Li3NiCoO5 [P-1], element: Li by PBEsol, harmonic → lowest zone-centre optic phonon wavenumber calculated with PBEsol (negative when imaginary) 191 cm^-1, highest zone-centre vibrational frequency in PBEsol neglecting LO–TO splitting 611 cm^-1, PBEsol frequency of the softest cell-doubling mode (negative values denote imaginary modes) 87 cm^-1, PBEsol frequency of the most unstable phonon mode (negative, or 0 if no mode is unstable) 0 cm^-1, maximum phonon frequency (PBEsol) 644 cm^-1, ⟨ωph⟩ from PBEsol 407 cm^-1
CdRhF6 [R-3] by DFT-r2SCAN → V/N 13.7 A^3/atom
CsFe2Cl7 [P2_1] by DFT-PBE → site magnetic moment (max.) 3.57 Bohr magnetons, magnetisation μ0M 0.00 T, magnetic energy difference ΔE = E_other − EFM (lowest-energy other order) -57 meV per magnetic atom
RbAu2SbP2 [C2/c] by r2SCAN+rVV10 → compression modulus 41 GPa
MnSc2VO6 [R3] by DFT-r2SCAN → computed min. direct gap 0.66 eV
CaI2 [P-3m1] by vdW-DF3-opt2 → vacuum level difference across the freestanding monolayer 0.00 eV
MnO(OH) [Pmn2_1] by r2SCAN+rVV10 → E_coh per atom 4.62 eV/atom
SrCaSn [F-43m], temperature: 300, doping: 20 by r2SCAN with spin-orbit coupling → transport effective mass of electrons for n = 10²⁰ cm⁻³ at room temperature 0.58 m_e, peak thermoelectric power factor (PF) for electrons at room temperature with a constant relaxation time of 10 fs 8.4 μW/(cm K²), (S²σ)_max for electron doping along the highest-PF axis (CRTA, τ = 10 fs, T = 300 K) 8.4 μW/(cm K²), p-type conductivity mass at room temperature and a doping level of 10²⁰ cm⁻³ 1.89 m_e, peak thermoelectric power factor (PF) for holes at room temperature with a constant relaxation time of 10 fs 31.1 μW/(cm K²), doping-optimized p-type power factor along the most favorable axis at room temperature for a 10 fs scattering time 31.1 μW/(cm K²)
Cs3NiO2(O2)2 [P-1] by r2SCAN+U → ρ 3.80 g/cc, energy above the lowest-energy combination of other phases 44 meV per atom
MnFeBe4 [F-43m] by DFT-r2SCAN → site magnetic moment (max.) 2.66 Bohr magnetons, magnetisation μ0M 0.87 T, abs(P(EF)) 1 %, magnetic energy difference ΔE = E_other − EFM (lowest-energy other order) 67 meV per magnetic atom
GdHgIn6 [Fm-3m] by DFT-r2SCAN → formation energy per atom -0.22 eV/atom
CsNi2Se2 [I4/mmm], double counting: fixed, kelvin: 600 by PBEsol+DMFT at 600 K with a fixed double counting, paramagnetic → charge gap of the paramagnetic DMFT solution 0.0 eV, mass renormalisation factor within DMFT 1.9, γ_DMFT per f.u. 33.4 mJ/(mol K²), DMFT long-time local moment along one axis in the paramagnetic state, maximum over sites 0.4 Bohr magnetons, largest single-axis instantaneous local moment from dynamical mean-field theory 1.07 Bohr magnetons [lab value: CsNi2Se2 (I4/mmm): band gap = 0 eV (metallic, no gap)]